BiMn$_{2}$O$_{5}$ in Pbam, no. 55; BLYP; low-frequency dielectric constant 32.8
low-barium disilicate; PBE+D3; low-frequency dielectric constant 8.2 [measured: static permittivity 6.7 (polycrystal, 92% dense, Hakki-Coleman resonator)]
cubic barium tin oxide in Pm$\bar{3}$m, no. 221; HSE06; low-frequency dielectric constant 19.4 [measured: static permittivity 20 (perovskite, ceramic, 293 K, at 1 MHz)]
BiTaO4 in Pnna; revPBE; low-frequency dielectric constant 49.9 [measured: BiTaO4 (phase not stated): static permittivity 43.5 (ceramic, microwave frequency)]